Crystal & Symmetry & Method & Cell volume per atom [Å³/atom] & lab value \\
\hline
La$_{2}$IrS$_{5}$ & Pbam & r²SCAN & 21.4 & - \\
LiCaAl$_{3}$N$_{4}$ & I4$_{1}$/a & r²SCAN & 11.1 & volume = 11.13 Å³/atom (293 K, diffraction) \\
cotunnite-type PbBr2 & Pnma & r²SCAN+rVV10 & 30.2 & volume = 30.34 Å³/atom (diffraction) \\
La$_{2}$Pd & Pnma & r²SCAN & 29.2 & - \\